Computed values

As2S3 [P-1]
functional: DFT (LDA)
mean electron mass: 0.56 m_e

In2GaNSb2 [Imm2]
functional: PET-OMat-S (machine-learned potential)
remark: doubtful: it relaxed to a cell whose proportions differ from the given one's by over 8%
volume: 25.2 Å³/atom

SnSTe [P3m1]
functional: DFT (r2SCAN)
density of states within about 0.4 eV of the Fermi level: 0.258 states/eV per atom

GeSi3O8 [C2], -1.5% uniaxial strain along [010]
functional: RPBE
volume: 15.7 Å³/atom

Sn5Si3 [P-43m]
functional: DFT (LDA)
Vickers hardness (empirical estimate): 5.865 GPa
longitudinal speed of sound in a polycrystal: 4.683 km/s
transverse speed of sound in a polycrystal: 2.755 km/s
elastic Debye temperature: 301.2 K

Ga8P7Sb [Cm], +4.5% uniaxial strain along [010]
functional: DFT-PBE
computed smallest direct gap: 0.280 eV

Sr2CdWS6 [I4/m]
functional: DFT-PBEsol
volume: 22.3 Å³/atom

zincblende CdS
functional: DFT-PBEsol
energy relative to the P63mc structure: 0.53 meV/atom

half-Heusler TiCoAs, +3% shear strain between [001] and [110]
functional: DFT (LDA)
computed smallest direct gap: 2.022 eV

BiBr3 [P6322], -4.5% biaxial strain in the (0001) plane
functional: r2SCAN+D3(BJ)
volume: 32.2 Å³/atom
experiment: unstrained BiBr3 (C2/m): volume 36.37 Å³/atom (diffraction)

Au3Cu3Sn2 [P-6m2], +2% biaxial strain in the (0001) plane, other dimensions held
functional: PET-OMat-S (machine-learned potential)
energy relative to the unstrained cell: 6.842 meV/atom
mean in-plane stress, positive in tension: 2.965 GPa

C15 CaAl2 [Fd-3m], at 1 GPa
functional: vdW-DF-cx
volume: 20.7 Å³/atom
experiment: CaAl2 (Fd-3m) at ambient pressure: volume 21.49 Å³/atom (diffraction)

NaGdGa6 [P4/mmm], -4.5% biaxial strain in the (110) plane
functional: PW91
computed band gap: 0.00 eV

SnGeSe2, 2D sheet
functional: PBE0@PBE
computed band gap: 1.87 eV

L12 PtNi3 [Pm-3m]
functional: DFT-PBE
elastic Debye temperature: 387.9 K

SiGe [I-4m2], -0.8% biaxial strain in the (001) plane
functional: DFT-PBEsol
computed smallest direct gap: 0.505 eV